Simulation summary

Compound	Symmetry	Case	Method	Remark	Result	measured
KP$_{2}$Pt$_{2}$Y	Pmm2	-	PBE	-	electronic DOS in a window of about ±0.2 eV centered on the Fermi energy 0.392 states/eV per atom	-
O$_{4}$VW	Pmn2$_{1}$	-	PBE	-	formation energy -2.15 eV atom⁻¹	-
GeO$_{7}$SiY$_{2}$	Cm	-	WC	-	volume per atom 13.5 Å^3/atom	-
cubic HfO$_{3}$Pb	Pm$\bar{3}$m	starting from the Pm-3m structure	PBE	-	volume per atom 14.5 Å^3/atom	HfO3Pb (Pbam): volume 13.97 Å³/atom (diffraction)
α-Ti	-	-	PBEsol	-	elastic-constant Debye temperature T$_{D}$ 399.9 K	Debye temperature 420 K (hcp, determined near 4 K)
BiLiO$_{6}$Ti$_{2}$	Pmm2	uniaxial strain ε = +1.2% along [100]	SevenNet-0 (machine-learned potential)	-	elastic strain energy 0.577 meV atom⁻¹; σ$_{uniaxial}$ (tensile > 0) 1.130 GPa	-
Te$_{2}$Zr	P$\bar{3}$m1	-	LDA	-	electronic DOS in a window of about ±0.2 eV centered on the Fermi energy 0.345 states/eV per atom; ⟨v$_{F}$⟩ 5.353 10⁵ m/s	-
PdS	Fm$\bar{3}$m	-	LDA	doubtful: it includes the strain energy of another functional's geometry	structural energy difference relative to the P42/m form 180.6 meV atom⁻¹	-